DFT results

VRh (Cmmm)
functional: HSE06
DOS within ~0.2 eV of E_F: 0.262 states/eV per atom
⟨v_F⟩: 4.752 10⁵ m/s

HfZrN(11-20) slab (P3m1), 4.8 Å film
functional: mBEEF
DOS within ~0.2 eV of E_F: 0.743 states/eV per atom

FeCr2Se4 (C2/m), (110) surface, 10.2 Å film
functional: r2SCAN
DOS within ~0.2 eV of E_F: 0.438 states/eV per atom
DOS spin polarization near E_F: 34.91 %
maximum spin magnetic moment on a single atom: 3.244 Bohr magnetons

SnGe4C(100) slab (I-4m2), 7.6 Å film, hydrogen-capped
functional: r2SCAN+SOC
DOS within ~0.2 eV of E_F: 0.037 states/eV per atom

IrCuZnGa(100) slab (I-4m2), 5.7 Å film
functional: HSE12
remark: doubtful
DOS within ~0.2 eV of E_F: 0.225 states/eV per atom

Pd2AuIn2, (100) slab, about 11 Å thick (on the ordered crystal's own axes), with Sn for the outermost In
functional: PBEsol
DOS within ~0.2 eV of E_F: 0.363 states/eV per atom

YMnPdSi2(100) slab (I-4m2), 8.0 Å film
functional: HSE06
DOS within ~0.2 eV of E_F: 0.326 states/eV per atom
DOS spin polarization near E_F: 32.92 %
maximum spin magnetic moment on a single atom: 4.141 Bohr magnetons

HfTaC2 (P4/nmm)
functional: PBEsol
DOS within ~0.2 eV of E_F: 0.267 states/eV per atom
Voigt–Reuss–Hill shear modulus: 216.9 GPa
E_VRH: 522.6 GPa
elastic stiffness constant C11: 563.9 GPa
elastic stiffness constant C12: 202.3 GPa
elastic stiffness constant C13: 112.1 GPa
experimental value: HfTaC2 (alloy, Fm-3m): Young's modulus = 559.3 GPa

Zr5VRu4 (P4/mmm)
functional: PBEsol
remark: not the ground state; doubtful
DOS within ~0.2 eV of E_F: 0.679 states/eV per atom
Voigt–Reuss–Hill shear modulus: 78.86 GPa
E_VRH: 206.7 GPa
elastic stiffness constant C11: 319.8 GPa
elastic stiffness constant C12: 126.8 GPa
elastic stiffness constant C13: 109.7 GPa

NpNi2Ge2(100) slab (I4/mmm), 8.0 Å film
functional: PBEsol+SOC
remark: not the ground state
DOS within ~0.2 eV of E_F: 1.551 states/eV per atom
maximum spin magnetic moment on a single atom: 3.572 Bohr magnetons
maximum on-site orbital magnetic moment (absolute value): 4.025 Bohr magnetons

MgPd5Zn2(100) slab (I4/mmm), 8.2 Å film
functional: BEEF-vdW
DOS within ~0.2 eV of E_F: 0.253 states/eV per atom

Y3ScAg2 (P4/mmm), (110) surface, 5.0 Å film
functional: PBEsol
DOS within ~0.2 eV of E_F: 1.332 states/eV per atom

pyrite-type lithium superoxide(001) slab, 12.0 Å film
functional: r2SCAN-L
DOS within ~0.2 eV of E_F: 0.373 states/eV per atom

Sc2MoSi2(100) slab (P4/mbm), 6.7 Å film
functional: MS1
DOS within ~0.2 eV of E_F: 0.917 states/eV per atom

LaRu2P2 (I4/mmm)
functional: r2SCAN
DOS within ~0.2 eV of E_F: 0.461 states/eV per atom

Ti2Cr(101) slab (I4/mmm), 11.6 Å film
functional: r2SCAN+rVV10
DOS within ~0.2 eV of E_F: 1.481 states/eV per atom

BaHg2(110) slab (Imma), 8.6 Å film
functional: HSE06
DOS within ~0.2 eV of E_F: 0.782 states/eV per atom

AuAg (P-6m2), (11-20) surface, 8.6 Å film
functional: PBEsol
DOS within ~0.2 eV of E_F: 0.368 states/eV per atom

NbPtCu(11-20) slab (P-6m2), 10.8 Å film
functional: r2SCAN
DOS within ~0.2 eV of E_F: 0.823 states/eV per atom

MgLaAgSi2(100) slab (I-4m2), 8.5 Å film
functional: PBEsol+D3
DOS within ~0.2 eV of E_F: 0.601 states/eV per atom

LaYBi (I4/mmm)
functional: r2SCAN+SOC
DOS within ~0.2 eV of E_F: 0.979 states/eV per atom

Zr2NiSi2(010) slab (C2/m), 7.7 Å film
functional: HSE06
DOS within ~0.2 eV of E_F: 0.454 states/eV per atom

YCuPb(10-10) slab (P63mc), 11.8 Å film
functional: HSE06
DOS within ~0.2 eV of E_F: 0.348 states/eV per atom

Pd2AgCu3, (101) slab, about 8 Å thick ({310} on the underlying cubic axes)
functional: LDA
DOS within ~0.2 eV of E_F: 0.371 states/eV per atom